{"compound": "WRu", "space_group": "P4/mmm", "method": "DFT (PBE)", "theoretical density [g/cm³]": 15.78, "mean nearest-neighbor separation [Å]": 2.757, "lattice parameter a [Å]": 2.791, "cell length c [Å]": 3.851, "W-site bond length averaged over the 14 nearest neighbours [Å]": 2.923}
{"compound": "AlN", "space_group": "No. 216", "observed": "AlN (F-43m): highest zone-centre phonon = 646 cm⁻¹ (film, infrared spectroscopic ellipsometry)", "method": "DFT (PBE)", "remark": "without LO-TO splitting", "maximum zone-center phonon frequency (no LO-TO splitting) [1/cm]": 638}
{"compound": "Mn3Pd", "space_group": "No. 25", "method": "DFT-LDA", "theoretical density [g/cm³]": 10.13, "mean nearest-neighbor separation [Å]": 2.416, "lattice parameter a [Å]": 2.531, "unit-cell edge length b [Å]": 3.979, "cell length c [Å]": 4.415, "Mn-site bond length averaged over the 12 nearest neighbours [Å]": 2.501}
{"compound": "Cr2WMoN4", "space_group": "No. 8", "system": "-2.4% equibiaxial strain in (100)", "method": "RPBE", "DOS within ~0.2 eV of EF [states/eV per atom]": 0.664}
{"compound": "La2YSc3O9", "space_group": "No. 164", "method": "DFT (PBE)", "mh* (harmonic average over directions) [m_e]": 1.100}
{"compound": "MoReTe4", "space_group": "No. 187", "method": "WC", "magnetic moment [μ_B/atom]": 0.05}
{"compound": "GaAlTe2", "system": "nanosheet, both in-plane lattice constants changed by +1.6%", "method": "PBE+D3(BJ)", "calculated smallest valence-to-conduction band gap at the same k-point [eV]": 2.005}
{"compound": "Ag2S", "space_group": "Cmcm", "system": "started as Cmcm", "observed": "Ag2S (argentite/acanthite): density = 7.3 g/cm³", "method": "r2SCAN meta-GGA", "lattice parameter a [Å]": 4.744, "unit-cell edge length b [Å]": 6.989, "cell length c [Å]": 7.397, "theoretical density [g/cm³]": 6.711, "mean nearest-neighbor separation [Å]": 2.443, "min. NN distance for Ag [Å]": 2.414}